{"formula": "tetragonal GaAl2CuLa", "sg": "I4mm, no. 107", "case": "ε_biax = +3% in the (001) plane", "xc": "LDA", "calculated bandgap [eV]": 0.00}
{"formula": "A-La2O3", "xc": "PBEsol", "enthalpy of formation [eV atom⁻¹]": -3.49, "experiment": "formation enthalpy -1794 kJ/mol (A-type)"}
{"formula": "rhombohedral RuTi2Zr2", "sg": "R-3m, no. 166", "xc": "r2SCAN", "lowest ω_opt(Γ) (< 0 if imaginary) [1/cm]": 156.6}
{"formula": "HgSnSe", "sg": "Cmme", "case": "at 6 GPa", "xc": "r2SCAN", "cell length a [Å]": 5.735, "b-axis lattice constant [Å]": 5.878, "lattice parameter c [Å]": 8.542, "mass per unit volume [g cm⁻³]": 9.188, "⟨dNN⟩ [Å]": 2.790, "minimum first-shell distance around Hg [Å]": 2.867}
{"formula": "monoclinic GaInCdSe2Te2", "sg": "C2, no. 5", "case": "under 4 GPa pressure", "xc": "LDA", "calculated lowest direct band-gap energy E_dir [eV]": 0.895}
{"formula": "C4Ge3Si3", "sg": "Imm2", "xc": "HISS", "DOS near EF (about ±0.2 eV) [states/eV per atom]": 0.080}
{"formula": "tetragonal RhCuW4Ta6", "sg": "I4/mmm, no. 139", "xc": "r2SCAN", "mass per unit volume [g cm⁻³]": 16.72, "⟨dNN⟩ [Å]": 2.759, "cell length a [Å]": 4.572, "lattice parameter c [Å]": 18.88, "Cu–neighbour distance averaged over the 14 closest atoms [Å]": 2.944, "Rh–neighbour distance averaged over the 14 closest atoms [Å]": 2.948}
{"formula": "vacancy-ordered double perovskite HfCs2Br6", "sg": "Fm-3m, no. 225", "xc": "HISS", "calculated bandgap [eV]": 5.04}
{"formula": "La2AuAg3", "sg": "Pmm2", "xc": "LDA", "DOS near EF (about ±0.2 eV) [states/eV per atom]": 0.830}
{"formula": "BaMg2As2O8", "sg": "R-3", "xc": "PET-OMat-S+D3(BJ) (machine-learned potential)", "C44 [GPa]": 43.44, "VRH Poisson's ratio": 0.228, "vL (polycrystal) [km s⁻¹]": 5.327, "polycrystalline shear wave velocity [km s⁻¹]": 3.162, "elastic Debye temperature θD [K]": 441.9}
{"formula": "rhombohedral Pt3Ru2", "sg": "R-3m, no. 166", "case": "(0001) plane strained biaxially by +2.4%, remaining dimensions unchanged", "xc": "r2SCAN", "DOS near EF (about ±0.2 eV) [states/eV per atom]": 1.112, "strain energy [meV atom⁻¹]": 35.41, "⟨σ∥⟩ (tension positive) [GPa]": 14.91}
{"formula": "NaN3", "sg": "R-3m", "xc": "HSE06+BSE", "EB of the lowest-lying direct exciton [eV]": 4.024}
{"formula": "cubic W5V3", "sg": "Im-3m, no. 229", "xc": "HSE06", "lowest ω_opt(Γ) (< 0 if imaginary) [1/cm]": 154.6}
{"formula": "monoclinic AlAg2", "sg": "C2/m, no. 12", "xc": "PET-MAD-S 1.6 (machine-learned potential)", "lowest ω_opt(Γ) (< 0 if imaginary) [1/cm]": 64.28}
{"formula": "tetragonal CoIn4", "sg": "I4/mmm, no. 139", "xc": "SevenNet-l3i5 (machine-learned potential)", "remark": "without LO-TO splitting", "highest phonon wavenumber at q = 0 (without LO–TO splitting) [1/cm]": 173}
{"formula": "tetragonal InLiTiZr", "sg": "P4mm, no. 99", "xc": "HSE06", "DOS near EF (about ±0.2 eV) [states/eV per atom]": 0.343}
{"formula": "tetragonal InCu2Ni", "sg": "P4/mmm, no. 123", "xc": "TPSS", "DOS near EF (about ±0.2 eV) [states/eV per atom]": 0.468, "Fermi velocity averaged over the Fermi surface [10⁵ m/s]": 6.113}
{"formula": "orthorhombic GaInScMg", "sg": "Pmmm, no. 47", "xc": "HSE12s", "calculated bandgap [eV]": 0.00}
{"formula": "c-BAs", "case": "-2% uniaxial deformation along [001]", "xc": "r2SCAN", "mass per unit volume [g cm⁻³]": 5.255, "⟨dNN⟩ [Å]": 2.065, "minimum first-shell distance around B [Å]": 2.065, "maximum distance from B to its first-shell neighbors [Å]": 2.065, "average lateral strain [%]": 0.408, "experiment": "unstrained BAs (zincblende, F-43m): density 5.22 g/cm³ (300 K)"}
{"formula": "trigonal Al2CuPt3", "sg": "P3m1, no. 156", "case": "in the Ag3CuAl2 lattice", "xc": "PBEsol", "DOS near EF (about ±0.2 eV) [states/eV per atom]": 0.525}
{"formula": "monoclinic Ta2AlLaO8", "sg": "P2/m, no. 10", "xc": "PBEsol", "hole effective mass mh* harmonically averaged over directions [m₀]": 2.279, "G_VRH [GPa]": 78.07, "E_Hill [GPa]": 204.4, "VRH Poisson's ratio": 0.309, "vL (polycrystal) [km s⁻¹]": 6.173}
{"formula": "3R-WS2", "case": "under 0.5 GPa pressure", "xc": "r2SCAN+rVV10", "cell volume per atom [Å3/atom]": 17.8, "experiment": "WS2 (R3m) at ambient pressure: volume 17.74 Å³/atom (diffraction)"}
{"formula": "monoclinic BiSb3S4Te2", "sg": "Cm, no. 8", "case": "-1% uniaxial deformation along [010]", "xc": "r2SCAN+D3(BJ)", "lowest ω_opt(Γ) (< 0 if imaginary) [1/cm]": 37.53}
{"formula": "BaSrBiInS5", "sg": "Cmc21", "xc": "SG4", "cell volume per atom [Å3/atom]": 25.3}